First-principles data

## cubic Zn2FeH6 (Fm-3m)
r2SCAN results
E_f: 0.11 eV atom⁻¹

## orthorhombic OsPrC2 (Amm2)
r2SCAN results
remark: 4f moments left out
magnetization M: 0.00 Bohr magnetons per atom

## orthorhombic TaRb3S4 (Pnma)
HSE06 results
theoretical VBM–CBM gap: 3.83 eV

## cubic CaCl2 (Pa-3)
r2SCAN+rVV10 results
average volume per atom: 25.4 A^3/atom
expt.: CaCl2 (Pnnm): volume 28.09 Å³/atom (diffraction)

## trigonal GaCd2YS4 (P-3m1)
a calculation of effective masses (r2SCAN on HSE06's structure, without spin-orbit coupling) results
averaged hole mass from the r2SCAN meta-GGA: 0.93 m0
electron DOS mass: 0.25 m0
electron effective mass in the lightest direction: 0.20 m0
electron effective mass in the heaviest direction: 0.43 m0
energy of the next band above the CBM at the same k-point, relative to the CBM: 1.50 eV
hole DOS mass: 3.65 m0

## tetragonal CuLaPO (P4/nmm)
r2SCAN results
spin polarization of the current (negative for minority spin): 0.0 %
lowest Drude plasma frequency in any crystal direction: 0.65 eV
maximum directional plasma frequency ω_p,max: 4.15 eV
resistivity × mean free path (ρλ): 20.0 10⁻¹⁶ Ω m²
product of bulk resistivity and mean free path along the most favourable axis: 13.6 10⁻¹⁶ Ω m²
ρλ along the worst axis: 420.3 10⁻¹⁶ Ω m²

## AuCN (R3m)
r2SCAN+D4 results
ρ: 6.69 g/cc
expt.: AuCN (hexagonal, P6mm): density 7.12 g/cm³

## monoclinic Rb2H2TeSe (C2/m)
r2SCAN+rVV10 results
E_f: -0.74 eV atom⁻¹

## hexagonal elpasolite AlNaCs2F6
r2SCAN results
magnetization M: 0.00 Bohr magnetons per atom

## tetragonal Ga2Zn2Yb (I4/mmm)
r2SCAN results
ρ: 8.10 g/cc
energy relative to the most stable decomposition products: -17 meV/atom
cohesive energy (E_coh): 2.58 eV atom⁻¹
DOS at the Fermi level: 0.47 per eV per atom

## Ba2Ca(BO3)2 (R-3m)
r2SCAN results
E_f: -3.10 eV atom⁻¹

## orthorhombic FeNbP (Pnma)
r2SCAN results
spin polarization of the current (negative for minority spin): 0.0 %
lowest Drude plasma frequency in any crystal direction: 1.57 eV
maximum directional plasma frequency ω_p,max: 2.03 eV
resistivity × mean free path (ρλ): 38.1 10⁻¹⁶ Ω m²
product of bulk resistivity and mean free path along the most favourable axis: 31.1 10⁻¹⁶ Ω m²
ρλ along the worst axis: 48.7 10⁻¹⁶ Ω m²

## cubic Na3SbSe4
r2SCAN+rVV10 results
ρ: 4.11 g/cc
energy relative to the most stable decomposition products: -3 meV/atom
cohesive energy (E_coh): 3.00 eV atom⁻¹

## trigonal RhCa2RbH8 (P-3m1)
HSE06 results
theoretical smallest valence-to-conduction band separation at the same k-point: 3.17 eV

## BaZnTe2O7 (Ama2)
r2SCAN, averaged at 300 K results
direction-averaged hole mass: 1.59 m0

## orthorhombic AlPtSi (Pnma)
r2SCAN results
magnetization M: 0.00 Bohr magnetons per atom